Calculated properties

| crystal | symmetry | case | method | remark | computed min. direct gap [eV] | experimental value |
|---|---|---|---|---|---|---|
| orthorhombic Rb₂PtS₂ | Immm | +3% (001) biaxial strain, out-of-plane dimension fixed | HSE06@PBE | - | 2.691 | - |
| cubic BSb | - | - | HSE06@PBE | - | 3.524 | - |
| monoclinic ordered MoS₀.₂₅Se₁.₇₅ | Pm | uniaxially strained by +1% along [100] | DFT-LDA | - | 1.166 | - |
| tetragonal ordered Hf₀.₅Ti₀.₅O₂ | P4̄2₁m | - | PBE0 | - | 4.756 | - |
| orthorhombic ordered Sc₀.₅In₀.₅N | Pmn2₁ | +2.4% [001] uniaxial strain, lateral dimensions fixed | B3PW91 | - | 2.764 | - |
| rhombohedral Sb₂S₃ | R3̄m | -1.2% isotropic strain within the (0001) plane | DFT (PBE) | - | 0.249 | unstrained Sb2S3 (Pnma): smallest direct gap 1.72 eV (single crystal, optical absorption) |
| InGa2AlO6 | Cm | - | DFT (PBEsol) | - | 1.950 | - |
| YScGaN3 | P3m1 | - | DFT (PBEsol) | - | 1.719 | - |
| M'-YTaO₄ | - | - | r²SCAN+D3(BJ)-ATM | - | 4.993 | YTaO4 (C2/c): band gap 5.0 eV (transmittance) |
| trigonal ordered ZnS₀.₅Se₀.₅ | P3m1 | - | r2SCAN meta-GGA | - | 2.087 | - |
| tetragonal MgAs₂O₆ | P4₂/mnm | - | HSEsol | - | 2.392 | - |
| rhombohedral Ba₂BiTaO₆ | R3̄ | +2% [11̄00] uniaxial strain, lateral dimensions fixed | DFT (PBE) | doubtful: the cells may differ in a second way, such as a distortion that only some of them made, so their differences needn't come from the stated change | 2.543 | Ba2BiTaO6 (R-3): band gap 3.2 eV (film, 40 nm, optical absorption) |
| ZrTiO4 | I-4m2 | +1% biaxial strain in the (001) plane | GW (G0W0@PBE) | - | 3.965 | unstrained ZrTiO4 (alloy, Pbcn): band gap 3.65 eV (diffuse reflectance at room temperature) |
| monoclinic In₂Ga₃Al₃N₈ | Pm | - | HSE06@PBE | - | 2.225 | - |
| Mg5Cd3S8 | P222 | -1% uniaxial strain along [100] | DFT (PBE) | - | 2.433 | - |
| hexagonal CdS | - | +1.2% isotropic strain within the (112̄0) plane | DFT (PBEsol) | - | 0.992 | unstrained CdS (P63mc): band gap 2.42 eV |
| Ag2HfWO6 | C2 | - | DFT-LDA | - | 1.266 | - |
| orthorhombic GeO₂ | Fddd | - | r2SCAN meta-GGA | - | 3.692 | GeO2 (rutile, P42/mnm): band gap 4.68 eV |
| Hf2Ti2S4TeSe3 | - | sheet, +1.5% uniaxial strain along a shortest lattice vector | HSE06 hybrid DFT | - | 0.728 | - |
| InAlN2 | P3m1 | +1.5% uniaxial strain along [1-100] | HSE06@PBE | - | 2.041 | Al0.5In0.5N (alloy, wurtzite, P63mc): optical gap 2.56 eV (film, sputtered on sapphire, degenerate n-type 10^20-10^21 cm-3, Burstein-Moss shifted) |
| hexagonal InTe | P6₃/mmc | uniaxially strained by +0.8% along [112̄0] | HSE06@PBE | - | 0.778 | InTe (P63/mmc): band gap 1.8 eV (film, 2 layers, scanning tunnelling spectroscopy) |
| monoclinic GeSi₂N₄ | Pm | -2.25% isotropic strain within the (010) plane | GLLB-SC | - | 5.929 | - |
| cubic perovskite BaTiO₃ | - | - | DFT (PBEsol) | - | 1.889 | band gap 3.41 eV (thermal gap from high-temperature equilibrium conductivity (above 600 C), conductivity minimum vs PO2) |
| tetragonal YTaN₂F₂ | P4̄m2 | - | DFT (PBEsol) | - | 2.047 | - |